r2SCAN gives Y₈Te₃ (space group R3̄m, rhombohedral) (at 2 GPa) a theoretical E_g of 0.00 eV.
HSE12 gives Y₂ReRu₂ (space group Immm, orthorhombic) a cell volume per atom of 20.0 Å3/atom.
PBEsol predicts that B4NP2As (space group P3m1) has a ΔH_f of -0.14 eV per atom.
MEAM (force field) predicts that CrCo2 (space group Cmcm) (-1% biaxial strain in the (001) plane) has a cell volume per atom of 11.1 Å3/atom.
TASK predicts that Ag₃P (space group Pm3̄m, cubic) has a harmonic mean of the directional hole effective masses of 0.599 m0.
MACE-MPA-0 (machine-learned potential) gives GaB₄P₄Sb (space group Imm2, orthorhombic) an isotropic shear modulus μ (Hill approximation) of 55.72 GPa, a modulus of elasticity (Hill average) of 145.0 GPa, a Hill-averaged Poisson ratio of 0.301, an empirically estimated Vickers hardness of 8.414 GPa, a v_L (polycrystal) of 6.894 km/s and a polycrystalline shear wave velocity of 3.675 km/s.
r2SCANh gives Ba3V2O8 (space group R-3m) a theoretical E_g^dir of 5.323 eV. In experiments on it, the band gap is 3.57 eV (powder, UV-vis diffuse reflectance).
MN15-L predicts that CaCuFeGe2 (space group I-4m2) (remark: not the ground state) has a net magnetization of 0.62 Bohr magnetons per atom.
r2SCAN gives BaYAs (space group I4/mmm, tetragonal) a crystallographic density D_x of 5.320 g/cm3, an average distance from each atom to its closest neighbor of 3.204 Å, an a-axis lattice constant of 4.671 Å, a lattice parameter c of 17.23 Å and an average of the 9 shortest interatomic distances from the As site of 3.304 Å.
r2SCAN predicts that Ag₄CuNiSn₂ (space group Pm, monoclinic) (-0.5% uniaxial strain along [100]) has a longest center-to-vertex distance in the Cu coordination polyhedron of 3.221 Å.
MS2 gives Y₂AsBi (space group P4/mmm, tetragonal) a ΔH_f of -1.25 eV per atom.
LDA gives C16H6Cl2N4 (space group P21/c) a CBM effective mass of 1.96 m0.
r2SCAN predicts that ZrNiGe₄ (space group P4/mmm, tetragonal) (+2% biaxial strain in the (001) plane, other dimensions held) has an average distance from each atom to its closest neighbor of 2.543 Å, a shortest center-to-vertex distance in the Ge coordination polyhedron of 2.478 Å and a longest center-to-vertex distance in the Ge coordination polyhedron of 3.067 Å.
r2SCAN gives an ultrathin sheet of ScAlCl₆ (+0.75% biaxial strain in its plane) (remark: doubtful) a harmonic mean of the directional hole effective masses of 1.607 m0.
MACE-MPA-0 (machine-learned potential) gives Ga₂GeN (space group P6₃/mmc, hexagonal) (remark: without LO-TO splitting) a top zone-centre optical mode of 179 cm-1.
TASK gives ordered Cd₀.₂₅Hg₀.₂₅Zn₀.₅Te (space group Pm, monoclinic) (-1.2% biaxial strain in the (001) plane) a theoretical E_g of 1.41 eV.
r2SCAN+rVV10 predicts that orthorhombic MnAl₆ (-2.25% uniaxial strain along [001]) has a cell volume per atom of 14.7 Å3/atom.
PET-MAD-S 1.6 (machine-learned potential) gives ordered Mg₀.₅Zn₀.₅SnTe₂ (space group P2/m, monoclinic) a ΔH_f of -0.43 eV per atom.
HSE06 gives AgGaS2 (space group P3m1) (+1.5% uniaxial strain along [11-20]) a cell volume per atom of 19.1 Å3/atom. Experimentally, unstrained AgGaS2 (I-42d) has a volume of 21.30 Å³/atom (diffraction).
LDA predicts that Mg2CdY3Cu3 (space group Amm2) (-0.75% biaxial strain in the (001) plane) has an electronic DOS in a window of about ±0.2 eV centered on the Fermi energy of 0.812 states/eV per atom.
SevenNet-0 (machine-learned potential) gives Pd5Ag2Te (space group I4mm) a cell volume per atom of 17.0 Å3/atom.
rev-vdW-DF2 predicts that GeBi₆Te₁₀ (space group R3̄m, rhombohedral) (-3.6% biaxial strain in the (0001) plane) has a cell volume per atom of 32.7 Å3/atom.
GW (G0W0@HSE06) predicts that HgBr (space group I4/mmm, tetragonal) has a theoretical E_g^dir of 4.420 eV.
r2SCAN+SOC predicts that L10 VIr has an electronic DOS in a window of about ±0.2 eV centered on the Fermi energy of 1.071 states/eV per atom.